Within DFT-HSE06, HfAu4Cd (C2/m) is found to have a V/N of 18.6 Å3/atom.
Ba2WO5 (Pnma) (+0.5% biaxial strain in the (001) plane) was studied in DFT-HSE06, where its V/N equals 15.4 Å3/atom.
Zn6SSe2Te3 (Pm) (-3% biaxial strain in the (001) plane) was studied in PET-OMat-S (machine-learned potential), where its V/N equals 24.7 Å3/atom.
HfTi2Cr2N5 (R3m) was studied in DFT-r2SCAN, where its V/N equals 9.7 Å3/atom.
Within SevenNet-0 (machine-learned potential), LaFe3O4 (Pm-3n) is found to have a V/N of 13.2 Å3/atom.
Mn6FeGaO2 (Fm-3m) was studied in DFT-r2SCAN (remark: doubtful), where its V/N equals 12.9 Å3/atom.
Within DFT-PBEsol, Sc4Co2NiZn (R-3m) (+4.5% uniaxial strain along [1-100]) is found to have a V/N of 15.7 Å3/atom.
Within MACE-MPA-0 (machine-learned potential), Y6AsP4Bi (C2/m) is found to have a V/N of 24.5 Å3/atom.
Rh (R-3m) was studied in DFT-r2SCAN, where its V/N equals 13.8 Å3/atom. Experimentally, Rh (Fm-3m) has a volume of 13.75 Å³/atom (diffraction).
Ti8Co3Ag (P4/mmm) was studied in PET-OMat-S (machine-learned potential), where its V/N equals 15.1 Å3/atom.
NiPtRu6 (P4/nmm) was studied in DFT-PBEsol, where its V/N equals 13.2 Å3/atom.
Within PET-OMat-S (machine-learned potential), La6GdSe8 (Fm-3m) (-2.4% biaxial strain in the (001) plane) is found to have a V/N of 28.7 Å3/atom.